Simulation summary

Formula, Space group, Case, Functional, Remark, Result, experiment
MgHgSi2As4, I-4, Ga on Si's site, "r2SCAN, against HSE06's band edges", -, "defect's donor level, below the conduction-band bottom 1.40 eV; defect's acceptor level, above the valence-band top 0.09 eV; defect's deepest level, from the nearer band edge 0.09 eV", -
KC3O4N3, C2/m, -, r2SCAN meta-GGA, -, magnetic moment 0.0 μB/atom, -
HgGaSbTe, R3m, -, HSE06 hybrid DFT, -, theoretical band gap 0.1 eV, -
ScIn2Sn, P4/mmm, -, r2SCAN meta-GGA, -, formation energy -0.3 eV/atom, -
barium triselenide (BaSe3), P-42_1m, -, r2SCAN+rVV10, -, electron effective mass 0.57 m_e, -
NaHoTe2, R-3m, -, HSE06 hybrid DFT, 4f levels left out, theoretical band gap 1.8 eV, -
Zr2TiSnO8, P2, -, HSE06 hybrid DFT, -, theoretical band gap 4.6 eV, -
trinickel boride (Ni3B), Pnma, "(301) surface plane, spin-paired calculation", r2SCAN+rVV10, -, work function 5.1 eV, -
defect stannite HgIn2Te4, -, -, DD-r2SCANH with spin-orbit coupling, -, theoretical band gap 1.1 eV, "band gap 0.9 eV (defect stannite, single crystal, 300 K, direct, E perpendicular to c, electroreflectance)"
CdP4, P21/c, -, r2SCAN+rVV10, -, volume 20 Å³/atom, volume 20.67 Å³/atom (diffraction)
Tm2Cu2Pb, P4/mbm, -, r2SCAN meta-GGA, -, density 10.88 g/cm³; energy above competing phases 26 meV/atom; states at Fermi level 0.43 per eV per atom, -
Ag8TiS6, Pna21, -, r2SCAN+rVV10, -, magnetic moment 0.0 μB/atom, -
MgCd3Se4, I-42m, -, r2SCAN+rVV10, -, shear modulus 15 GPa; Young's modulus 41 GPa, -
Mn4Ta2O9, P-3c1, -, r2SCAN meta-GGA, -, shear modulus 54 GPa; Young's modulus 146 GPa, -
Mg2AlO2(BO3), Pbam, spin-paired calculation, r2SCAN meta-GGA, -, density 3.41 g/cm³; cohesive energy 6.04 eV/atom, -
Hf6CoBi2, P-62m, -, r2SCAN meta-GGA, -, energy of the cheapest swap of two unlike atoms 2.11 eV, -
Gd2Si4CN6, P2_1/c, -, HSE06 hybrid DFT, -, theoretical band gap 4.2 eV, -
CsBaPS4, Pnma, -, r2SCAN meta-GGA, -, volume 29 Å³/atom, -
Ca23ZnTi4O32, Cmmm, -, r2SCANh, -, theoretical band gap 4.8 eV, -
Y12In11AsS36, Pm, -, HSE06+D3, -, magnetic moment 0.0 μB/atom, -
Ni3In2O8, C2/m, -, r2SCAN meta-GGA, -, formation energy -1.3 eV/atom, -
Ca2Pd2Sn, Fdd2, -, r2SCAN meta-GGA, -, volume 23 Å³/atom, -
PuInBi2, P4/mmm, -, r2SCAN meta-GGA, -, magnetic moment 0.0 μB/atom, -
NiAl2S4, P-3m1, -, r2SCAN+U+rVV10, -, volume 20 Å³/atom, -